Calculated properties

Crystal & Space group & Case & Theory & Remark & Result & experiment \\
\hline
Mg2In3 & #166 & under biaxial strain of -4.5% in the (11-20) plane & TPSS & - & density of electronic states g(E) within roughly 0.2 eV on either side of the Fermi level 0.352 states/eV per atom & - \\
Fe4IrCoSi2 & P-4m2 & - & PBEsol+SOC & - & density of electronic states g(E) within roughly 0.2 eV on either side of the Fermi level 0.467 states/eV per atom; largest atomic spin magnetic moment 2.679 Bohr magnetons; maximum on-site orbital magnetic moment (absolute value) 0.062 Bohr magnetons & - \\
Zr2BiAs & #166 & - & r2SCAN+rVV10 & - & density of electronic states g(E) within roughly 0.2 eV on either side of the Fermi level 0.436 states/eV per atom; mean carrier speed at the Fermi energy 3.946 10⁵ m/s & - \\
PbCd4Se5 & #82 & - & PET-OMAD-S (machine-learned potential) & - & E_form -0.50 eV atom⁻¹ & - \\
rhombohedral Bi2Se3 & #166 & uniaxial [11-20] strain of -0.5% & HSE06+D3 & - & length of lattice vector c 29.56 Å; ρ 7.486 g/cm3; mean nearest-neighbour (NN) spacing 2.882 Å; distance from selenium to the closest atom in its first coordination shell 2.836 Å; longest Se bond length in the first coordination shell 3.067 Å; average Poisson strain 0.154 % & unstrained Bi2Se3 (R-3m): a = 4.13, c = 28.55 Å, density = 7.27 g/cm³ (solid at its melting point) \\
Au6Mn5 & #71 & - & MACE-MPA-0 (machine-learned potential) & not the ground state & E_form -0.01 eV atom⁻¹ & - \\
Sc3NiZn2 & #164 & - & PBEsol+DMFT & - & max. long-lived d moment (PM state) 0.084 Bohr magnetons; largest instantaneous d-shell moment m_inst 1.022 Bohr magnetons; quasiparticle mass renormalisation 1.068 & - \\
Ni2SbPO8 & #44 & - & r²SCAN & - & net magnetic moment μ 0.17 μB per atom & - \\
Pd2Cu3Au3 & #10 & - & r²SCAN & - & average nearest-neighbor distance at the 12-coordinate Pd site 2.751 Å & - \\
Cr2C & #140 & - & GGA-PBEsol & - & average volume per atom 8.7 Å³/atom & - \\
Mn7Al2 & #164 & - & PET-OMat-S (machine-learned potential) & - & average volume per atom 11.6 Å³/atom & - \\
CoAg2 & #139 & - & EAM (force field) & - & C44 67.50 GPa; polycrystalline Poisson's ratio ν (Hill average) 0.339; longitudinal acoustic velocity (polycrystalline average) 4.394 km s⁻¹; transverse sound velocity vt of the polycrystalline aggregate 2.167 km s⁻¹; θD^el 292.5 K & - \\
CsNa2BiSe4 & #121 & - & GGA-PBEsol & - & bulk modulus K 17 GPa & - \\
C7H3F2P & P21/m & - & rVV10 & - & average volume per atom 12.8 Å³/atom & - \\
V4Fe4Zn3Cu & #107 & - & r²SCAN & doubtful & calculated VBM–CBM gap 0.00 eV & - \\
N & #194 & under biaxial strain of -1% in the (0001) plane & HSE06+D3 & - & calculated VBM–CBM gap 9.22 eV & N2 (Pa-3): optical gap = 8.5 eV (film, 6 K, VUV absorption) \\
InBi4Se7 & #164 & - & r2SCAN+rVV10 & - & lattice parameter along the a axis 4.150 Å; length of lattice vector c 22.81 Å; ρ 7.339 g/cm3; mean nearest-neighbour (NN) spacing 2.878 Å & - \\
HfTi2CrC4 & #12 & - & HSE & - & density of electronic states g(E) within roughly 0.2 eV on either side of the Fermi level 0.188 states/eV per atom; electron spin polarization in an energy window around EF 51.87 %; largest atomic spin magnetic moment 2.306 Bohr magnetons & - \\
Mn3Co & P63/mmc & at 2 GPa & EV93 & - & density of electronic states g(E) within roughly 0.2 eV on either side of the Fermi level 1.141 states/eV per atom & - \\
Cd4OS3 & #31 & - & HSE & - & E_form -0.80 eV atom⁻¹ & - \\
Co4AgRu5 & #123 & - & PBEsol+DMFT & - & max. long-lived d moment (PM state) 0.462 Bohr magnetons; largest instantaneous d-shell moment m_inst 1.589 Bohr magnetons; quasiparticle mass renormalisation 1.577 & - \\
TaNi5 & #189 & - & RPA@r2SCAN & - & E_form -0.22 eV atom⁻¹ & - \\
LaCoIrAsP & #21 & - & PET-OMat-S (machine-learned potential) & - & E_form -0.83 eV atom⁻¹ & - \\
Cu2HgGeSe3Te & #39 & - & BEEF-vdW & doubtful: it includes the strain energy of another functional's geometry & energy per atom referenced to the Cm atomic arrangement 1.102 meV/atom & - \\
CsScS2 & #194 & - & GGA-PBEsol & doubtful & length of lattice vector c 15.63 Å & - \\
BaCa3O4 & #65 & at p = 3 GPa & TPSS & - & calculated VBM–CBM gap 2.81 eV & - \\
Pb3Ge2O7 & #167 & at the lattice parameters of Pb3Si2O7 & GGA-PBEsol & - & mean nearest-neighbour (NN) spacing 1.892 Å; average nearest-neighbor distance at the 4-coordinate Ge site 1.762 Å & - \\
Sc2Sn2O7 & #227 & - & r²SCAN & - & electron effective mass m* 0.41 m_e & - \\
Ga2Al3O8 & #12 & - & MACE-MPA-0 (machine-learned potential) & - & bulk modulus K 157 GPa & - \\
RhGa2Al6 & #189 & - & r²SCAN & - & ρ 4.597 g/cm3; mean nearest-neighbour (NN) spacing 2.555 Å; lattice parameter along the a axis 6.910 Å; length of lattice vector c 3.531 Å; average nearest-neighbor distance at the 9-coordinate Rh site 2.540 Å & - \\
SbPTe2S4 & #1 & at the lattice parameters of AsPTe2S4 & GGA-PBEsol & - & electron effective mass m* 0.33 m_e & - \\
La2Ni4ZnGa3 & #115 & uniaxial [110] strain of +2.4% & r²SCAN & - & lattice parameter along the a axis 4.229 Å; length of lattice vector c 9.670 Å; ρ 7.568 g/cm3; mean nearest-neighbour (NN) spacing 2.573 Å; distance from zinc to the closest atom in its first coordination shell 2.459 Å; longest Zn bond length in the first coordination shell 2.459 Å & - \\